CdMnTe2 (Pm); PBE+U; largest local magnetic moment (spin contribution): 4.565 μB
GdNi2Ga2Al (P6/mmm, No. 191); PBE+U; largest local magnetic moment (spin contribution): 6.940 μB
Na2NiTiO4 (P2/m, No. 10), ε_biax = +0.75% in the (100) plane; HSE06; largest local magnetic moment (spin contribution): 1.695 μB
antifluorite potassium hexabromorhenate(IV) (Fm-3m, No. 225), ε_biax = +2.4% in the (001) plane; HSE06@PBE (remark: not the ground state); largest local magnetic moment (spin contribution): 2.198 μB
CoNiO2 (C2/m); PBEsol; largest local magnetic moment (spin contribution): 2.241 μB
La5Co3Ga2 (I2_13, No. 199); PBE; largest local magnetic moment (spin contribution): 0.000 μB
gaspéite (nickel(II) carbonate), (0001) plane strained biaxially by +1%, remaining dimensions unchanged; PBEsol; largest local magnetic moment (spin contribution): 1.526 μB; vs experimental value: NiCO3 (R-3c): ordered moment 1.9 μB (for Ni, at 4.5 K, by neutron diffraction, on a powder)
MnBiBO4 (Cmce, No. 64); PBE+U; largest local magnetic moment (spin contribution): 4.590 μB
chromium monoxide (CrO) (P4_2/mmc, No. 131), ε_biax = +1.6% in the (001) plane; r2SCAN; largest local magnetic moment (spin contribution): 3.414 μB; strain energy E_s: 3.012 meV/atom; half-trace of the in-plane stress tensor (compression negative): 2.835 GPa
alpha-iron(III) phosphate (P3_121, No. 152); LDA (remark: not the ground state); largest local magnetic moment (spin contribution): 3.919 μB; vs experimental value: FePO4 (Pnma): ordered moment 4.15 μB (for Fe, at 2 K, by neutron diffraction, on a powder)
NdLaTe6, 2D form; HSE06; largest local magnetic moment (spin contribution): 3.051 μB
Ba2GdAg5Se6 (C2/m, No. 12); PBE+U; largest local magnetic moment (spin contribution): 6.870 μB
Sr2NiTeO6 (I4/m, No. 87); PBE+U; largest local magnetic moment (spin contribution): 1.800 μB
Sr5Cr2V3O14 (P1); r2SCAN; largest local magnetic moment (spin contribution): 2.880 μB
MnV2CSn (P4/mmm, No. 123); PBE; largest local magnetic moment (spin contribution): 2.600 μB
AgCuCoF6 (P4_2nm, No. 102); PBE+U; largest local magnetic moment (spin contribution): 2.870 μB
V2AgB2 (Cmcm, No. 63); PBE; largest local magnetic moment (spin contribution): 0.000 μB
CdMnS2 (R3m); revPBE (remark: not the ground state); largest local magnetic moment (spin contribution): 4.356 μB
FeTaO4 (P21/c); r2SCAN (remark: not the ground state); largest local magnetic moment (spin contribution): 4.161 μB; vs experimental value: FeTaO4 (P42/mnm): ordered moment 2.96 μB (for Fe, 77 K)
Nb3FeCo3B7 (Cmcm); PBE; largest local magnetic moment (spin contribution): 0.000 μB
SrMn4O8 (R-3m, No. 166); r2SCAN; largest local magnetic moment (spin contribution): 4.280 μB
chromium mononitride (CrN) (I4/mmm, No. 139), ε_biax = +2.4% in the (001) plane; PBEsol; largest local magnetic moment (spin contribution): 2.175 μB; vs experimental value: unstrained CrN (phase not stated): ordered moment 2.36 μB (for Cr, 4.2 K, low-temperature distorted phase, neutron diffraction)
calcite-type ferric borate (R-3c, No. 167); LDA; largest local magnetic moment (spin contribution): 3.767 μB; vs experimental value: ordered moment 4.7 μB (for Fe, 77 K)
Mg16Fe12Hg (Cm, No. 8); PBE; largest local magnetic moment (spin contribution): 2.290 μB
inverse trirutile iron(III) tellurate, AFM, alternating (100) planes; HSE06; largest local magnetic moment (spin contribution): 4.025 μB; vs experimental value: Fe2TeO6 (tetragonal, P42/mnm): ordered moment 4.2 μB (for Fe, neutron diffraction)
CrMnO4 (P2_1/m, No. 11), -0.8% [001] uniaxial strain; PBEsol; largest local magnetic moment (spin contribution): 2.799 μB; strain energy E_s: 0.196 meV/atom; uniaxial stress (tension positive): -0.821 GPa
Na2CrV3O8 (P1); r2SCAN; largest local magnetic moment (spin contribution): 3.500 μB
CsVMo2O8 (P-3m1); r2SCAN; largest local magnetic moment (spin contribution): 1.591 μB
Fe11Ni (P-6m2, No. 187); PBE (remark: doubtful); largest local magnetic moment (spin contribution): 1.530 μB
VSn2S5Se (P3m1, No. 156); HSEsol (remark: doubtful: the cells may be in different spin or electronic states, so their differences needn't come from the stated change); largest local magnetic moment (spin contribution): 1.611 μB
Co4SiSb2 (I4/mcm); PBE; largest local magnetic moment (spin contribution): 0.420 μB
La2NiZn10 (I4/mmm); PBE; largest local magnetic moment (spin contribution): 0.000 μB